formula & symmetry & system & method & remark & result & observed \\
\hline
B3 BeS & - & -0.75% axial strain in the [001] direction & MACE-MPA-0 (machine-learned potential) & - & V/N 14.3 Å³ per atom & - \\
clinopyroxene MgGeO3 & C2/c & +2.4% uniaxial strain along [001] & r2SCAN meta-GGA & - & theoretical direct band gap 3.386 eV & unstrained MgGeO3 (Pbca): optical gap = 5.68 eV (polycrystal, 295 K, diffuse reflectance) \\
rhombohedral ordered Sn$_{0.2}$Si$_{0.8}$ & R-3m & - & DFT (PBE) & doubtful: so small a gap may close between the k-points & theoretical E$_{g}$ 0.02 eV & - \\
orthorhombic TiNbSi$_{2}$ (titanium niobium silicide) & Immm & - & DFT (PBEsol) & - & longest Si–neighbour distance in the first coordination sphere 2.941 angstrom & - \\
KLiSnN2 & P-4m2 & -0.5% biaxial strain in the (100) plane & DFT (PBEsol) & - & conduction-band effective mass 0.20 m_0 & - \\
monoclinic ordered In$_{0.25}$Ga$_{0.75}$N & Cm & biaxial ε$_{∥}$ = +1%, (100) plane & DFT (PBE) & - & hole effective mass (harmonic mean over directions) 0.286 m_0; E$_{strained}$ − E$_{unstrained}$ 2.556 meV atom⁻¹; mean in-plane stress σ$_{∥}$ (positive = tensile) 3.232 GPa & - \\
Zr5AsPTe4 & R3m & +2% biaxial strain in the (0001) plane & r²SCAN+rVV10 & - & theoretical E$_{g}$ 0.00 eV & - \\
B2 MgTl & Pm-3m & biaxial ε$_{∥}$ = +1.5%, (001) plane & DFT (PBEsol) & - & DOS within ~0.2 eV of E$_{F}$ 0.388 states/eV per atom; mean Fermi velocity ⟨v$_{F}$⟩ 12.63 10⁵ m/s; mean in-plane stress σ$_{∥}$ (positive = tensile) 0.758 GPa & - \\